formula  space group  method  SOC-corrected r2SCAN band gap [eV]  experiment
CaYCuSe3  Cmcm  r2SCAN with spin–orbit coupling  1.26  -
POF  Pna21  r2SCAN with spin–orbit coupling  3.82  -
Ba3Al2As4  Pnma  r2SCAN with spin–orbit coupling  1.39  -
Rb2H4TeO6  C2/c  r2SCAN with spin–orbit coupling  3.64  -
tetragonal BiOCl  P4/nmm  r2SCAN with spin–orbit coupling  2.68  band gap 3.46 eV (experimental value quoted from Springer Materials)
As2Se2S  P-1  r2SCAN with spin–orbit coupling  0.69  As2Se2S (amorphous): optical gap 1.62 eV (298 K, glass; edge at 15% transmission, 0.178 cm thick (absorption about 8 cm-1), optical transmission)
CsLiLaCl5  C2/c  r2SCAN with spin–orbit coupling  5.00  -
NaBaYWO6  F-43m  r2SCAN with spin–orbit coupling  2.93  -
C34H26  P-1  r2SCAN with spin–orbit coupling  1.87  -
InZr3F15  R-3c  r2SCAN with spin–orbit coupling  6.35  -
Mg6SnO8  Fm-3m  r2SCAN with spin–orbit coupling  4.66  -
Fr2SnO3  Cmcm  r2SCAN with spin–orbit coupling  2.82  -
La2NIBr2  C2/m  r2SCAN with spin–orbit coupling  2.07  -
C11H12ClO4P  P-1  r2SCAN with spin–orbit coupling  2.74  -
C14H12CdN6O6  P21/c  r2SCAN with spin–orbit coupling  2.37  -
CaThP2  R-3m  r2SCAN with spin–orbit coupling  0.64  -
Na3PtIn3O8  R-3m  r2SCAN with spin–orbit coupling  2.30  -
Na2CeF6  P321  r2SCAN with spin–orbit coupling  2.58  -
LiZnGaF6  P42nm  r2SCAN with spin–orbit coupling  5.69  -
Na5Ti2F13  C2/m  r2SCAN with spin–orbit coupling  4.55  -
LiReO2F4  P-421m  r2SCAN with spin–orbit coupling  3.65  -
RhPTe  Pbca  r2SCAN with spin–orbit coupling  0.74  -
BaSrAg2Te2F2  P4mm  r2SCAN with spin–orbit coupling  1.72  -
ordered Cs0.5K0.375Na0.125Cl  R-3m  r2SCAN with spin–orbit coupling  5.48  -
SrCa2V2O8  R-3  r2SCAN with spin–orbit coupling  4.09  -
Rb2Mg(TeO3)2  R-3m  r2SCAN with spin–orbit coupling  4.32  -
C12H16INO2S  P21  r2SCAN with spin–orbit coupling  3.85  -
Pb4TiO6  Cc  r2SCAN with spin–orbit coupling  2.52  -
KCd4V3O12  Cc  r2SCAN with spin–orbit coupling  2.89  -
Rb2In3  I4/mmm  r2SCAN with spin–orbit coupling  0.26  -
LaGaBr4  C2/m  r2SCAN with spin–orbit coupling  2.77  -
Na4Ca2SiP4  Cc  r2SCAN with spin–orbit coupling  1.32  -